crystal & symmetry & system & functional & remark & result & expt. \\
\hline
ordered Si0.5Ge0.125Sn0.375 & R3m, #160 & - & r²SCAN & doubtful: it includes the strain energy of another functional's geometry & formation energy 0.19 eV/atom & - \\
BaCoSO & Cmcm, #63 & under biaxial strain of -1% in the (100) plane & GGA-PBE & - & electronic density of states near the Fermi level (within about 0.2 eV) 0.504 states/eV per atom; largest single-site spin moment (m_max) 2.206 Bohr magnetons; strain energy 1.605 meV/atom; mean in-plane normal stress in the tension-positive convention -1.315 GPa & unstrained BaCoSO (orthorhombic, BaZnSO type, Cmcm): ordered moment = 2.75 μB (for Co, neutron powder diffraction) \\
indium monophosphide (InP) & - & - & MS2 & without LO-TO splitting & highest optical phonon frequency at Γ 303 1/cm & highest zone-centre phonon = 308.2 cm⁻¹ (zincblende, 4.2 K, quoted from earlier work) \\
pre-perovskite PbTiO3 & I4/m & -1.5% biaxial strain in the (001) plane & WC & - & calculated energy band gap 2.23 eV & - \\
PbZnTe2 & R-3m & on the lattice of SnZnTe2 & TPSS & - & electronic density of states near the Fermi level (within about 0.2 eV) 0.158 states/eV per atom; average Fermi velocity 5.837 10⁵ m/s & - \\
Ba2SnGeS4 & - & sheet & DFT-LDA & - & a-axis lattice constant 4.104 angstrom; b-axis lattice constant 4.502 angstrom; mean NN distance 2.692 angstrom; vertical distance between the top and bottom atoms 8.745 angstrom & - \\
CdHg2Zn3S6 & Cm, #8 & - & GGA-PBEsol & - & V/N 22.1 A^3/atom & - \\
Ti2MnFe & P4/mmm, #123 & under biaxial strain of +0.75% in the (001) plane & r²SCAN & doubtful & magnetization M 0.23 Bohr magnetons per atom & - \\
CSi3 & P3m1, #156 & uniaxial strain ∥ [0001]: +1% & PET-OMAD-S (machine-learned potential) & - & V/N 14.6 A^3/atom & - \\
CaF2 & Pnnm & - & PBEsol0 & - & calculated lowest direct band-gap energy E_dir 9.697 eV & CaF2 (Fm-3m): smallest direct gap = 12.1 eV (far-UV reflectance) \\
indium monoantimonide (InSb) & - & - & GGA-PBE & - & V/N 36.5 A^3/atom & volume = 33.98 Å³/atom (diffraction) \\
β-tridymite SiO2 & P63/mmc & -0.8% uniaxial strain along [0001] & RPBE & without LO-TO splitting & highest optical phonon frequency at Γ 1213 1/cm & unstrained SiO2 (P42/mnm): highest zone-centre phonon = 966.2 cm⁻¹ (Raman) \\
CdZnTe2 & I-42d & - & Stillinger-Weber (force field) & - & elastic stiffness constant C44 25.06 GPa; Poisson's ratio νH in the Hill approximation 0.314; isotropic aggregate VP 3.598 km/s; transverse elastic wave velocity in the polycrystal 1.874 km/s; θD from elastic constants 198.6 K & - \\
GeSi2C2Sn & Cm, #8 & under biaxial strain of -1.5% in the (100) plane & GGA-PBE & - & a-axis lattice constant 11.54 angstrom; b-axis lattice constant 3.433 angstrom; c lattice constant 5.025 angstrom; crystal density 4.957 g/cm^3; mean NN distance 2.025 angstrom; smallest first-neighbour distance of silicon 1.894 angstrom & - \\
ordered W0.5Mo0.5S2 & - & nanosheet & GGA-PBE & - & conduction band minimum below the vacuum level 4.00 eV & - \\
ordered Sc0.5Al0.5N & P3m1, #156 & uniaxial strain ∥ [11-20]: +3.6% & DFT-LDA & - & ε∞ (isotropic average) 5.985 & - \\